Simulation summary

Compound & Space group & measured & Method & Volume [Å³/atom] \\
\hline
PbV$_{3}$ & Cmcm & PbV3 (Pm-3n): volume = 15.04 Å³/atom (diffraction) & optB88-vdW & 16.9 \\
BiYLa$_{3}$Sb$_{3}$ & Amm2 & - & GAM & 35.8 \\